{"compound": "ScIr2Ga4", "space_group": "No. 166", "method": "rVV10", "calculated bandgap [eV]": 0.00}
{"compound": "PNO2Br6", "space_group": "No. 12", "method": "HSE12", "calculated bandgap [eV]": 1.50}
{"compound": "Sn4PbSe5", "space_group": "No. 87", "system": "+2.4% uniaxial strain along [100]", "method": "SG4", "calculated bandgap [eV]": 0.00}
{"compound": "carbon tetraiodide", "space_group": "No. 36", "method": "HSE06+D3", "calculated bandgap [eV]": 2.61}
{"compound": "LaFCl2", "space_group": "No. 160", "system": "+1.5% uniaxial strain along [1-100]", "method": "B3LYP", "calculated bandgap [eV]": 6.28}
{"compound": "BaCoF6", "space_group": "No. 166", "method": "PBEsol+SOC", "calculated bandgap [eV]": 0.00}
{"compound": "CrPt3S8", "space_group": "C2/m", "method": "HSE06", "calculated bandgap [eV]": 0.00}
{"compound": "LaCo2B2", "space_group": "No. 139", "method": "PBEsol", "calculated bandgap [eV]": 0.00, "expt.": "band gap = 0 eV (metallic, no gap)"}